Simulation summary

Task: estimate the r2SCAN meta-GGA result for Li3MnPt4Sn4 [P-43m] (remark: not the ground state).
Answer: ν (Hill average) 0.392, polycrystalline longitudinal sound velocity 3.596 km/s, S-wave velocity of the polycrystalline material 1.514 km/s and Debye temperature from elastic wave velocities 188.8 K

Q: What does GGA-PBEsol give for PbGe4Se2Te3 [Cm]?
A: The V/N is 26 Å^3/atom.

Task: estimate the HSE06 hybrid DFT result for the (10-11) surface of Tl2CrF6 [P-3m1] (10.4 Å film).
Answer: ionization energy 8.4 eV

Q: What does HSE06 hybrid DFT give for C substituting for N in ZnAlNO [Pca21] (1 in 8)?
A: The a-axis length is 5.488 Å, the b-axis lattice constant is 6.366 Å, the c is 5.118 Å, the average nearest-neighbor distance at the 4-coordinate dopant site is 1.969 Å and the volume change per atom is 1.137 %.

Task: estimate the HSE06 hybrid DFT result for a neutral Mo-on-Ta antisite defect in a sheet of TaMoSe4 (36 atoms per supercell).
Answer: near-Fermi-level density of states (DOS, window half-width ≈ 0.4 eV) 0.307 states/eV per atom

Q: What does DFT-LDA give for a (111) slab of TiRh3 (roughly 13 Å in thickness, outermost Rh sites occupied by Ir)?
A: The near-Fermi-level density of states (DOS, window half-width ≈ 0.2 eV) is 1.012 states/eV per atom.

Q: What does HSE06 hybrid DFT give for the (100) surface of CaNiSi3 [I4mm] (4.0 Å film) (remark: doubtful: it includes the strain energy of another functional's geometry)?
A: The E_surf is 1.1 J m⁻².

Task: estimate the HSE06 hybrid DFT result for a Se-for-C substitution (site 1 of 2) in TaNb2CN2 [P3m1] (substituted fraction x = 1/8).
Answer: near-Fermi-level density of states (DOS, window half-width ≈ 0.4 eV) 0.243 states/eV per atom

Q: What does GGA-PBEsol give for a neutral Pd monovacancy in FeCoPd2 [I4/mmm] (32-atom cell, μ_i = μ_i(pure element))?
A: The ΔE_f is 2.1 eV.

Q: What does r2SCAN meta-GGA give for Ga4NP2As [Cm]?
A: The a-axis length is 12.30 Å, the b-axis lattice constant is 3.734 Å, the c is 6.463 Å, the density is 4.888 g cm⁻³, the average nearest-neighbor distance is 2.174 Å and the lattice parameter β (conventional cell) is 100.5 °.

Q: What does revTPSS give for Na2AgAsS4 [Pmn21] (remark: doubtful: it includes the strain energy of another functional's geometry)?
A: The Ag3AsS4–Na3AsS4 mixing energy (Pmn21 endmembers as reference) is 7.211 meV per atom.

Task: estimate the DFT-LDA result for a Zn-for-Cu substitution in K4Cu2SbBi [Amm2] (substituted fraction x = 1/8).
Answer: calculated largest energy gap near the Fermi level 0.310 eV and calculated HOMO-LUMO gap 0.000 eV

Task: estimate the r2SCAN meta-GGA result for ferruccite (NaBF4).
Answer: calculated minimum vertical band gap 9.477 eV

Q: What does r2SCAN meta-GGA give for Ru2Ir9Co [P4/mmm]?
A: The near-Fermi-level density of states (DOS, window half-width ≈ 0.4 eV) is 0.875 states/eV per atom and the spin polarisation in the vicinity of the Fermi level is -2.58 %.

Task: estimate the MS1 result for a neutral Cr-on-B antisite (site 2 of 3) in CrB2 [P63/mmc] (48-atom cell, Cr-rich) (remark: doubtful: it includes the strain energy of another functional's geometry).
Answer: ΔE_f 5.3 eV

Task: estimate the r2SCAN meta-GGA result for a neutral C vacancy (next to 1 Hf, 3 Nb and 2 W) in HfNb4WC4 [P-1] (30-atom cell).
Answer: near-Fermi-level density of states (DOS, window half-width ≈ 0.4 eV) 0.371 states/eV per atom

Task: estimate the r2SCAN meta-GGA result for a neutral Au vacancy in Mg2AuIn [P4/mmm] (32-atom cell).
Answer: mean outward relaxation of the nearest neighbours around the defect -0.025 Å and maximum displacement of a host atom from its unrelaxed position 0.089 Å

Q: What does r2SCAN meta-GGA give for a neutral P-on-Hf antisite defect in HfZr3P4 [Pm-3m] (32-atom cell, μ_i = μ_i(pure element)) (remark: doubtful)?
A: The ΔE_f is 4.5 eV.

Q: What does r2SCAN meta-GGA give for a Mg2Zn2S3Te(010) slab [Cm] (4.0 Å thick film)?
A: The EA is 2.9 eV.

Task: estimate the rev-vdW-DF2 result for a neutral S monovacancy (site 4 of 5) in Hf2Sn3S10 [P-3m1] (45-atom cell, μ_i = μ_i(pure element)) (remark: doubtful: it includes the strain energy of another functional's geometry).
Answer: ΔE_f 1.5 eV

Q: What does r2SCAN meta-GGA give for an Au-for-Cd substitution (site 4 of 4) in Cd4ZnS4Te [R3m] (substituted fraction x = 1/16)?
A: The a-axis length is 4.135 Å, the c is 52.01 Å, the average nearest-neighbor distance at the 4-coordinate dopant site is 2.513 Å and the volume change per atom is -1.043 %.

Task: estimate the DD-r2SCANH result for TiS3 [P21/m].
Answer: calculated largest energy gap near the Fermi level 1.095 eV and calculated HOMO-LUMO gap 1.095 eV
In the lab, it shows an optical gap of 1.07 eV (at an unstated temperature, from the photocurrent's spectrum, on interconnected ribbons).

Q: What does r2SCAN+D3(BJ) give for a neutral Ca-on-Cu antisite defect in CaMg2Cu2 [I4/mmm] (25 atoms per supercell)?
A: The near-Fermi-level density of states (DOS, window half-width ≈ 0.4 eV) is 0.486 states/eV per atom.

Q: What does PBEsol+DMFT give for a NaFeH3(11-20) slab [P63/mmc] (5.0 Å thick film)?
A: The largest long-lived d-shell local moment in the paramagnetic state is 1.412 Bohr magnetons and the highest instantaneous on-site magnetic moment of the d electrons is 1.989 Bohr magnetons.